We ran r²SCAN+rVV10 on CsPaS3 (R-3m) and found that its density is 4.74 g/cm³, its energy above competing phases is 47 meV/atom and its cohesive energy is 5.17 eV/atom. When CsNa2BP2 (I4/mmm) is calculated with G0W0 from r²SCAN, the theoretical excess of the least direct gap over the band gap by G0W0, before the exciton is 0.06 eV. We ran r2SCAN on Hf2TaB4N (P6_3/mmc) and found that its density is 12.34 g/cm³, its energy above competing phases is 41 meV/atom, its cohesive energy is 7.43 eV/atom and its states at Fermi level is 0.11 per eV per atom. We ran r²SCAN+rVV10 on Ni(NH3)2Cl2 (Imm2) and found that its volume is 11.9 Å³ per atom. We ran HSE06 on MgBe2O3 (Imm2) and found that its volume is 8.2 Å³ per atom. We ran PBE on FeZrOF5 (Cmcm) and found that its magnetic moment is 0.00 μB per atom. We ran HSE06 on CaZrTeO6 (Pc) and found that its theoretical band gap is 4.56 eV. We ran r²SCAN+rVV10 on M-type LuTaO4 (C2/c) and found that its formation energy is -3.58 eV per atom. We ran HSE06 on Tl2AuNbO4 (Cm) and found that its theoretical band gap is 2.64 eV. When EuUO3 (Pnma) is calculated with r2SCAN, the magnetic moment is 1.80 μB per atom. We ran r2SCAN on NaZnAs (P4/nmm) and found that its density is 4.48 g/cm³, its energy above competing phases is -94 meV/atom and its cohesive energy is 2.35 eV/atom. When La2SiO4Se (P2/c) is calculated with PBE, the density is 5.44 g/cm³, the energy above competing phases is 20 meV/atom and the cohesive energy is 6.53 eV/atom. Experiment gives La2SiO4Se (orthorhombic, Pbcm) a density of 5.813 g/cm³ (single crystal, 111 K, calculated from X-ray cell). We ran r2SCAN on MoGaB (Cmmm) and found that its volume is 13.2 Å³ per atom. When CsHg2Cl3 (P4/mmm) is calculated with r²SCAN+rVV10, the density is 5.20 g/cm³, the energy above competing phases is 124 meV/atom and the cohesive energy is 2.18 eV/atom. We ran r2SCAN on LuAuSi (P6_3mc) (no spin) and found that its volume is 19.2 Å³ per atom. When LuAuSi (P-6m2) is measured, the volume is 18.79 Å³/atom (diffraction). We ran r2SCAN on SrCaZn4N4 (P-3m1) and found that its volume is 12.8 Å³ per atom. We ran G0W0 from r²SCAN, before the exciton on La2Th2O7 (P-4m2) and found that its theoretical band gap by G0W0, before the exciton is 4.52 eV. We ran HSE06 on Bi2ThO3F4 (P6_3/mmc) and found that its theoretical least direct gap is 4.59 eV. When PaNiSi (P-6m2) is calculated with r2SCAN, the magnetic moment is 0.22 μB per atom. When Ag3AsO4 (I-42m) is calculated with HSE06, the theoretical least direct gap is 1.63 eV. In experiments on Ag3AsO4 (P-43n), the band gap is 1.55 eV (powder, diffuse reflectance). When K3Au3Sb2 (R-3m) is calculated with r2SCAN, the density is 6.46 g/cm³ and the cohesive energy is 2.79 eV/atom. We ran r²SCAN+U on BiMnF8 (C2/m) and found that its theoretical band gap is 1.24 eV. When CuFe2TiS4 (P-42c) is calculated with r2SCAN, the magnetic moment is 0.00 μB per atom. When ThCl2F2 (I4/m) is calculated with r²SCAN+rVV10, the theoretical least direct gap is 4.36 eV.